{"formula": "LiRuBi2O6", "sg": "R3, no. 146", "case": "V_Bi^{0} (site 1 of 2), 30-atom cell", "xc": "LDA", "remark": "not the ground state", "computed largest eigenvalue gap in the neighborhood of the Fermi level [eV]": 0.350, "computed occupied-unoccupied gap [eV]": 0.000}
{"formula": "Co4Pd", "sg": "P-3m1", "case": "(10-10) surface, 8.8 Å film", "xc": "GGA-PBEsol", "WF [eV]": 4.94}
{"formula": "CaNiN", "sg": "P42/mmc, no. 131", "xc": "r²SCAN", "mean density of states in a window of roughly ±0.4 eV centred on EF [states/eV per atom]": 0.462}
{"formula": "FeCu2Pt2Pd4", "sg": "Imm2, no. 44", "xc": "r²SCAN", "V/N [Å^3/atom]": 14.1}
{"formula": "TiHg", "sg": "P4/mmm, no. 123", "xc": "PET-OMat-S (machine-learned potential)", "V/N [Å^3/atom]": 18.9, "experiment": "volume 18.29 Å³/atom (diffraction)"}
{"formula": "Li2CaAg2P2 (10-11)", "sg": "R-3m, no. 166", "case": "10.9 Å film", "xc": "HSE", "valence band maximum below the vacuum level [eV]": 3.79}
{"formula": "Ag5Al7", "sg": "Pm, no. 6", "xc": "r²SCAN", "unit-cell parameter a [angstrom]": 6.252, "length of lattice vector b [angstrom]": 3.874, "unit cell dimension c [angstrom]": 8.742}
{"formula": "RbMnO6I", "sg": "P312", "xc": "LAK", "maximum site-projected spin moment [μB]": 2.834}
{"formula": "Sc2FeS4", "sg": "I41/amd, no. 141", "case": "Cd_Fe, 1 in 4", "xc": "rVV10", "mean density of states in a window of roughly ±0.4 eV centred on EF [states/eV per atom]": 0.349, "spin polarisation of the electronic states near the Fermi level [%]": -94.55, "net magnetic moment of the simulation cell (spin only) [μB]": 12.01, "maximum site-projected spin moment [μB]": 3.195}
{"formula": "Ti4AuGaC2", "sg": "P-6m2, no. 187", "case": "V_C^{0}, 32-atom cell", "xc": "r²SCAN", "remark": "doubtful: the average over energy may be far from the value at the Fermi level itself, and can even change the other way", "mean density of states in a window of roughly ±0.4 eV centred on EF [states/eV per atom]": 0.603}
{"formula": "Ni7Cu5", "sg": "Pmm2, no. 25", "case": "Al_Ni (site 3 of 5), 1 in 21", "xc": "GGA-PBEsol", "mean density of states in a window of roughly ±0.4 eV centred on EF [states/eV per atom]": 1.193, "spin polarisation of the electronic states near the Fermi level [%]": -26.68, "maximum site-projected spin moment [μB]": 0.357}
{"formula": "ThOsSi3", "sg": "I4mm", "case": "(100) surface, 12.6 Å film", "xc": "r2SCAN+rVV10", "computed E_gap [eV]": 0.00}
{"formula": "Fe2IrRh6 (001)", "sg": "C2/m, no. 12", "case": "12.9 Å film", "xc": "r²SCAN", "computed E_gap [eV]": 0.00}
{"formula": "Rb2NaAs", "sg": "P63/mmc, no. 194", "xc": "r²SCAN", "hole effective mass (harmonic mean over directions) [m_0]": 0.998}
{"formula": "TaNb2WS8", "sg": "R3m, no. 160", "case": "Ta_Nb^{0} (site 2 of 2), 36-atom cell, from the pure elements", "xc": "SevenNet-0 (machine-learned potential)", "remark": "doubtful: it includes the strain energy of another functional's geometry", "defect formation enthalpy ΔHf [eV]": -0.16}
{"formula": "Mg5Zn3O8", "sg": "F222, no. 22", "case": "V_O^{0} (site 1 of 3), 32-atom cell", "xc": "HISS", "computed largest eigenvalue gap in the neighborhood of the Fermi level [eV]": 3.941, "computed occupied-unoccupied gap [eV]": 3.941}